Calculated properties

Calculations on hexagonal europium copper arsenide EuCuAs (space group No. 194) with DFT (r2SCAN) yield a slope of ω(P) for the highest-energy phonon of 5.7 cm-1/GPa, a mode gamma of the highest-energy phonon of 1.74, a minimum phonon Gruneisen parameter with a low-frequency cutoff of 50 cm-1 of -0.1 and a K of 67 GPa.

Calculations on triclinic Ba2ZnB6O12 (space group No. 2) with DFT (r2SCAN) yield a slope of ω(P) for the highest-energy phonon of 4.9 cm-1/GPa, a mode gamma of the highest-energy phonon of 0.10 and a K of 32 GPa.

With DFT (r2SCAN), we obtain for tetragonal mercury cadmium zinc sulfide Hg2CdZnS4 (space group No. 121) a slope of ω(P) for the highest-energy phonon of 7.0 cm-1/GPa, a mode gamma of the highest-energy phonon of 1.50, a minimum phonon Gruneisen parameter with a low-frequency cutoff of 50 cm-1 of -0.5 and a K of 64 GPa.

Calculations on hexagonal hafnium aluminum nitride Hf5Al3N (space group No. 193) with DFT (r2SCAN) yield a slope of ω(P) for the highest-energy phonon of 5.8 cm-1/GPa, a mode gamma of the highest-energy phonon of 1.38, a minimum phonon Gruneisen parameter with a low-frequency cutoff of 50 cm-1 of 0.36 and a K of 136 GPa.

With DFT (r2SCAN), we obtain for tetragonal Mn-Fe-Co compound Mn6FeCo (space group No. 123) a slope of ω(P) for the highest-energy phonon of 3.7 cm-1/GPa, a mode gamma of the highest-energy phonon of 1.44, a minimum phonon Gruneisen parameter with a low-frequency cutoff of 50 cm-1 of 0.3 and a K of 112 GPa.

Calculations on YCu4Al8 (space group I4/mmm) with DFT (r2SCAN) yield a slope of ω(P) for the highest-energy phonon of 6.0 cm-1/GPa, a mode gamma of the highest-energy phonon of 1.74, a minimum phonon Gruneisen parameter with a low-frequency cutoff of 50 cm-1 of 1.3 and a K of 114 GPa.

Calculations on pyrite iridium oxide with DFT (r2SCAN) yield a slope of ω(P) for the highest-energy phonon of 3.6 cm-1/GPa, a mode gamma of the highest-energy phonon of 1.70, a minimum phonon Gruneisen parameter with a low-frequency cutoff of 50 cm-1 of 0.75 and a K of 319 GPa.

Experimentally, SiN2 (Pa-3) has a bulk modulus of 354 GPa. With DFT (r2SCAN), we obtain for pyrite-type SiN2 a slope of ω(P) for the highest-energy phonon of 3.1 cm-1/GPa, a mode gamma of the highest-energy phonon of 1.08, a minimum phonon Gruneisen parameter with a low-frequency cutoff of 50 cm-1 of 0.71 and a K of 351 GPa.

Calculations on monoclinic indium aluminum nitride InAl2N3 (space group No. 9) with DFT (r2SCAN) yield a slope of ω(P) for the highest-energy phonon of 5.5 cm-1/GPa, a mode gamma of the highest-energy phonon of 1.38, a minimum phonon Gruneisen parameter with a low-frequency cutoff of 50 cm-1 of -0.2 and a K of 184 GPa.

With DFT (r2SCAN), we obtain for B2 IrAl a slope of ω(P) for the highest-energy phonon of 2.8 cm-1/GPa, a mode gamma of the highest-energy phonon of 2.34, a minimum phonon Gruneisen parameter with a low-frequency cutoff of 50 cm-1 of 2.34 and a K of 251 GPa.

Calculations on Ba7In3O2 (space group Cmmm) with DFT (r2SCAN) yield a slope of ω(P) for the highest-energy phonon of 12.5 cm-1/GPa, a mode gamma of the highest-energy phonon of 1.64, a minimum phonon Gruneisen parameter with a low-frequency cutoff of 50 cm-1 of 0.8 and a K of 33 GPa.

As measured, SnGe3Te4 (alloy, R3m) has a bulk modulus of 34 GPa (resonant ultrasound spectroscopy at room temperature). Calculations on rhombohedral SnGe3Te4 (space group No. 160) with r²SCAN+rVV10 yield a slope of ω(P) for the highest-energy phonon of -6.6 cm-1/GPa, a mode gamma of the highest-energy phonon of -1.40, a minimum phonon Gruneisen parameter with a low-frequency cutoff of 50 cm-1 of -1.5 and a K of 32 GPa.

Calculations on Ni3B (space group Pnma) with DFT (r2SCAN) yield a slope of ω(P) for the highest-energy phonon of 3.6 cm-1/GPa, a mode gamma of the highest-energy phonon of 1.36, a minimum phonon Gruneisen parameter with a low-frequency cutoff of 50 cm-1 of 1.3 and a K of 250 GPa.

Calculations on rhombohedral Ba2LaSbO6 (space group No. 148) with DFT (r2SCAN) yield a slope of ω(P) for the highest-energy phonon of 7.2 cm-1/GPa, a mode gamma of the highest-energy phonon of 1.28, a minimum phonon Gruneisen parameter with a low-frequency cutoff of 50 cm-1 of 0.34 and a K of 128 GPa.

With DFT (r2SCAN), we obtain for Na2Gd2MgSi4O12F2 (space group P21/c) a slope of ω(P) for the highest-energy phonon of 5.9 cm-1/GPa, a mode gamma of the highest-energy phonon of 0.52, a minimum phonon Gruneisen parameter with a low-frequency cutoff of 50 cm-1 of 0.2 and a K of 97 GPa.

Calculations on YbCu4Ag (space group F-43m) with DFT (r2SCAN) yield a slope of ω(P) for the highest-energy phonon of 5.9 cm-1/GPa, a mode gamma of the highest-energy phonon of 2.32, a minimum phonon Gruneisen parameter with a low-frequency cutoff of 50 cm-1 of 0.8 and a K of 110 GPa.